{"compound": "C16 Al2Cu", "system": "-2.25% uniaxial strain along [100]", "method": "HSE06 hybrid DFT", "atomic volume [Å³/atom]": 15, "expt.": "unstrained Al2Cu (I4/mcm): volume 14.96 Å³/atom (diffraction)"}
{"compound": "InGa3N3Sb", "space_group": "Cm", "system": "+1.2% biaxial strain in the (001) plane", "method": "r2SCAN meta-GGA", "d_max from In to its first coordination shell [Å]": 2.470, "out-of-plane strain ε_⊥ for the (001) orientation [%]": -1.280}
{"compound": "triclinic ordered TaSe4I0.5Cl0.5", "space_group": "#1", "method": "HSE06+D3(BJ)", "remark": "doubtful: the cells may differ in a second way, such as a distortion that only some of them made, so their differences needn't come from the stated change", "calculated band gap [eV]": 0.4}
{"compound": "trigonal TlSnGaF6", "space_group": "#143", "method": "r²SCAN+rVV10", "formation enthalpy [eV/atom]": -2.6}
{"compound": "hexagonal palladium silicide", "space_group": "#189", "system": "-1.5% uniaxial strain along [11-20]", "method": "DFT (PBEsol)", "atomic volume [Å³/atom]": 14, "expt.": "unstrained Pd2Si (P-62m): volume 13.94 Å³/atom (diffraction)"}
{"compound": "tetragonal LuScRh2Te2", "space_group": "#115", "method": "SCAN0", "calculated band gap [eV]": 1.3}
{"compound": "cubic La3Au3Bi4", "space_group": "#220", "method": "HSE06 hybrid DFT", "calculated minimum direct band gap [eV]": 0.797}
{"compound": "monoclinic WIr2", "space_group": "#12", "method": "r²SCAN+rVV10", "atomic volume [Å³/atom]": 15}